Hf2TiTaN (space group P4/mmm) / DFT (PBEsol) / density of states N(E) averaged over approximately EF ± 0.4 eV: 0.741 states/eV per atom
D022 NbAl3 (space group I4/mmm), Sc substituting for Nb, 20% Sc / rev-vdW-DF2 / density of states N(E) averaged over approximately EF ± 0.4 eV: 0.294 states/eV per atom
TaRuB (space group Pmma), neutral Ta vacancy (11-fold site), 36-atom cell / DFT (PBEsol) / density of states N(E) averaged over approximately EF ± 0.4 eV: 0.361 states/eV per atom
RuCr3V4 (space group No. 47), neutral oxygen interstitial, supercell of 32 atoms / HSE12 / density of states N(E) averaged over approximately EF ± 0.4 eV: 0.383 states/eV per atom
Cu3Au-type Ir3Ti / BEEF-vdW / density of states N(E) averaged over approximately EF ± 0.4 eV: 0.747 states/eV per atom
BiBa2 (space group No. 139) / DFT (r2SCAN) / density of states N(E) averaged over approximately EF ± 0.4 eV: 0.535 states/eV per atom
Ti2TaRu6Al3 (space group P-3m1), neutral Ti vacancy, 36-atom cell / hybrid DFT (HSE06) / density of states N(E) averaged over approximately EF ± 0.4 eV: 0.481 states/eV per atom
A15 AuTi3 / r²SCAN+rVV10 / density of states N(E) averaged over approximately EF ± 0.4 eV: 0.985 states/eV per atom
PdAl (space group P213), Ni substituting for Pd, 1 in 16 / TM / density of states N(E) averaged over approximately EF ± 0.4 eV: 0.285 states/eV per atom
NiPtTi6Si8 (space group No. 6), neutral nickel antisite on the silicon site (site 7 of 8), supercell of 32 atoms / DFT (PBEsol) / density of states N(E) averaged over approximately EF ± 0.4 eV: 0.603 states/eV per atom
In5TaTi6 (space group No. 65) / OFR2 / density of states N(E) averaged over approximately EF ± 0.4 eV: 0.924 states/eV per atom
La2Pd3InSn4 (space group P-4m2), neutral Sn vacancy (site 2 of 3), 30-atom cell / r²SCAN+SOC / density of states N(E) averaged over approximately EF ± 0.4 eV: 0.429 states/eV per atom
Ta2W2MoRu5 (space group P2/m), neutral Ta vacancy, 30-atom cell / WC / density of states N(E) averaged over approximately EF ± 0.4 eV: 0.546 states/eV per atom
Zn3IrHf4 (space group No. 47) / hybrid DFT (HSE06) / density of states N(E) averaged over approximately EF ± 0.4 eV: 0.408 states/eV per atom
Cr2CuO4 (space group No. 227) / LDA+U+SOC / density of states N(E) averaged over approximately EF ± 0.4 eV: 0.427 states/eV per atom / largest single-site spin moment (m_max): 2.799 μB / maximum magnitude of the site-projected orbital moment: 0.133 μB; vs observed: Cr2CuO4 (Fddd): ordered moment = 2.61 μB (for Cr, 2 K, neutron powder diffraction)
Cu2Ag3La2 (space group No. 12), neutral nitrogen interstitial, supercell of 28 atoms / vdW-DF-C09 / density of states N(E) averaged over approximately EF ± 0.4 eV: 0.564 states/eV per atom
Rb2VCl5Br (space group I4mm) / AM05 / density of states N(E) averaged over approximately EF ± 0.4 eV: 0.448 states/eV per atom / spin polarization around the Fermi energy: 99.23 % / largest single-site spin moment (m_max): 1.073 μB
Mo3W4 (space group No. 12), neutral vacant tungsten site (next to 3 Mo and 5 W), supercell of 28 atoms / DFT (r2SCAN) / density of states N(E) averaged over approximately EF ± 0.4 eV: 0.502 states/eV per atom
D022 InPd3, substitutional rhenium on the indium site, 1-in-8 replacement / r²SCAN+SOC / density of states N(E) averaged over approximately EF ± 0.4 eV: 0.530 states/eV per atom
Al3Ru2 (space group No. 139), substitutional lithium on the ruthenium site, doped with 5.56% lithium / DFT (PBEsol) / density of states N(E) averaged over approximately EF ± 0.4 eV: 0.316 states/eV per atom
NiRu2Ti (space group No. 123) / hybrid DFT (HSE06) / density of states N(E) averaged over approximately EF ± 0.4 eV: 0.686 states/eV per atom
CrMn2C (space group Cmcm) / revTPSS / density of states N(E) averaged over approximately EF ± 0.4 eV: 0.986 states/eV per atom
AlGaCa2 (space group No. 63), substitutional indium on the aluminum site, 1-in-8 replacement / r²SCAN-L / density of states N(E) averaged over approximately EF ± 0.4 eV: 0.604 states/eV per atom
Au9AgIn2 (space group P4/mmm), Pd substituting for Au (site 2 of 4), 1 in 18 / DFT (PBEsol) / density of states N(E) averaged over approximately EF ± 0.4 eV: 0.316 states/eV per atom
Ti4O5 (space group No. 87), substitutional cadmium on the titanium site, doped with 25% cadmium / r²SCAN+rVV10 / density of states N(E) averaged over approximately EF ± 0.4 eV: 0.341 states/eV per atom
A15 PtNb3 (space group No. 223), substitutional yttrium on the platinum site, 1-in-8 replacement / WC / density of states N(E) averaged over approximately EF ± 0.4 eV: 1.073 states/eV per atom
D022 Al3V, substitutional cobalt on the vanadium site, 1-in-9 replacement / LAK / density of states N(E) averaged over approximately EF ± 0.4 eV: 0.257 states/eV per atom
Ag9Al2Sn (space group P4/mmm) / r²SCAN+SOC / density of states N(E) averaged over approximately EF ± 0.4 eV: 0.283 states/eV per atom
TiTa2Ba3O9 (space group No. 164), neutral titanium antisite on the tantalum site, supercell of 45 atoms / r²SCAN+SOC / density of states N(E) averaged over approximately EF ± 0.4 eV: 0.250 states/eV per atom
Y2NiGe3 (space group P6/mmm) / hybrid DFT (HSE06) / density of states N(E) averaged over approximately EF ± 0.4 eV: 0.288 states/eV per atom
Pd3Bi2MnO8 (space group P-1), Pb substituting for Bi, 1 in 4 / DFT (r2SCAN) / density of states N(E) averaged over approximately EF ± 0.4 eV: 0.099 states/eV per atom / spin polarization around the Fermi energy: 6.75 % / M_tot per cell: 5.855 μB / largest single-site spin moment (m_max): 2.649 μB
Zr2InAl (space group P4/mmm), Cd substituting for Al, 1 in 8 / DFT (LDA) / density of states N(E) averaged over approximately EF ± 0.4 eV: 0.691 states/eV per atom